formula  symmetry  case  method  result  expt.
NaSbF6  Fm-3m  at 5 GPa  PET-OMat-S (machine-learned potential)  volume 17 Å³/atom  NaSbF6 (Fm-3m) at ambient pressure: volume 17.13 Å³/atom (diffraction)
chalcopyrite GaInAs2  -  -  DFT (PBEsol)  bulk modulus 62 GPa  -